DFT results

When CuSr2O2Br (space group #166) is calculated with r²SCAN+rVV10, the cell volume per atom is 21.9 A^3/atom. Experimentally, CuSr2O2Br (R-3m) has a volume of 22.21 Å³/atom (diffraction).

When Fe2AgKTe4 (space group #3) is calculated with DFT (r2SCAN), the cell volume per atom is 33.2 A^3/atom.

We ran DFT (r2SCAN) on Sr4Fe2Ti2O11 (space group Cc) and found that its cell volume per atom is 12.7 A^3/atom.

When GaNi3 (space group #225) is calculated with DFT (r2SCAN), the cell volume per atom is 11.1 A^3/atom.

When BeMn2B2 (space group #127) is calculated with DFT (r2SCAN), the cell volume per atom is 7.7 A^3/atom.

We ran DFT (r2SCAN) on Mn4SeS3 (space group #187) and found that its cell volume per atom is 17.7 A^3/atom.

When bromine nitrate (space group #19) is calculated with r²SCAN+rVV10, the cell volume per atom is 15.3 A^3/atom.

When Li3Lu3Te2O12 (space group P1) is calculated with hybrid DFT (HSE06), the cell volume per atom is 11.3 A^3/atom.

We ran DFT (PBE) on SnNa4Se4 (space group #114) and found that its cell volume per atom is 28.0 A^3/atom.

We ran r²SCAN+U on Rb3CrTeF5 (space group C2/m) and found that its cell volume per atom is 25.1 A^3/atom.

We ran DFT (r2SCAN) on In2Ca4Te5 (space group #164) and found that its cell volume per atom is 32.7 A^3/atom.

We ran r²SCAN+rVV10 on CaTl2O4 (space group #227) and found that its cell volume per atom is 15.5 A^3/atom. Experiment gives CaTl2O4 (Cmcm) a volume of 13.72 Å³/atom (diffraction).